Simulation summary

compound, symmetry, case, theory, remark, result, measured
AsPdYb, "P-62m, hexagonal", at 4 GPa, r2SCAN, 4f levels left out, theoretical band gap 0.00 eV, -
CdHg4SeTe4, "Imm2, orthorhombic", -1% biaxial strain in the (001) plane, r2SCAN, -, strain energy E_s 0.822 meV/atom; avg. in-plane stress (+ = tension) -0.389 GPa, -
rock-salt InN, Fm-3m, -, r2SCAN, -, ρ_calc 8.482 g/cm³; average distance from each atom to its closest neighbor 2.328 Å; a 4.655 Å; average distance from the N site to its 6 nearest neighbors 2.328 Å, "InN (wurtzite, P63mc): density = 6810 kg/m³ (300 K)"
CrNi9Sc2, "P4/mmm, tetragonal", -, PBEsol, -, a 3.590 Å; c-axis length 10.82 Å; ρ_calc 7.980 g/cm³; average distance from each atom to its closest neighbor 2.484 Å, -
C14H16Ag2N6O8, P-1, at 2 GPa, HSE06+D3(BJ), -, theoretical direct band gap 4.214 eV, -
BFe, "P-6m2, hexagonal", +0.75% uniaxial strain along [1-100], HSE12s, -, volume per atom 7.7 Å³ per atom, "unstrained BFe (Pnma): volume = 8.23 Å³/atom (300 K, diffraction)"
CuRu3Ta8, "P4/mmm, tetragonal", -, r2SCAN, -, "near-Fermi-level density of states (DOS, window half-width ≈ 0.4 eV) 0.721 states/eV per atom; Voigt–Reuss–Hill shear modulus 67.77 GPa; E_VRH 185.7 GPa; stiffness matrix element C11 301.0 GPa; stiffness matrix element C12 257.4 GPa; stiffness matrix element C13 177.2 GPa", -
C4H5BrIN3, P-1, -, PET-MAD-S 1.6+D3(BJ) (machine-learned potential), -, compression modulus 14 GPa, -
CdHg2MgSe4, "R3m, rhombohedral", -, PBEsol, -, compression modulus 50 GPa, -
HfNb2AlC2, P63/mmc, -, PET-OMAD-S (machine-learned potential), -, formation energy from the elements -0.73 eV per atom, -
Fe4Pd2Pt3, "C2/m, monoclinic", -, EAM (force field), -, "Voigt–Reuss–Hill shear modulus 59.35 GPa; E_VRH 163.1 GPa; Poisson's ratio (Voigt–Reuss–Hill average) 0.374; speed of sound (longitudinal, polycrystalline) 4.533 km s⁻¹; S-wave velocity of the polycrystalline material 2.033 km s⁻¹; Θ_D (elastic) 289.4 K", -
AlBa6PbSb, "P-6, hexagonal", -, HSE06, doubtful: it includes the strain energy of another functional's geometry, formation energy from the elements -0.61 eV per atom, -
TaSi4C5, P3m1, -, GFN1-xTB (tight binding), -, volume per atom 11.8 Å³ per atom, -
Ba2LaNbO6, "Fm-3m, cubic", -, r2SCAN, -, theoretical direct band gap 3.611 eV, -
Ga4Ir2Sc, "R-3m, rhombohedral", -, HSE06, -, volume per atom 16.0 Å³ per atom, -
GaMnV, "I4mm, tetragonal", -, MACE-MPA-0 (machine-learned potential), -, "stiffness matrix element C44 96.14 GPa; Poisson's ratio (Voigt–Reuss–Hill average) 0.260; speed of sound (longitudinal, polycrystalline) 5.855 km s⁻¹; S-wave velocity of the polycrystalline material 3.334 km s⁻¹; Θ_D (elastic) 469.7 K", -